Computed values

Compound; Symmetry; System; Method; Atomic volume [A^3/atom]; experiment
SnSiO4; Cmmm; at 5 GPa; rigid-ion Morse (force field); 10; -
Pb2BiTaO6; Amm2; +1.6% biaxial strain in the (001) plane; PBE; 18; -
trigonal Se; P3221; -; PBE+D3(BJ); 24; volume 26.10 Å³/atom (diffraction)
zinc-blende InP; F-43m, #216; -; PBE; 26; volume 25.27 Å³/atom (diffraction)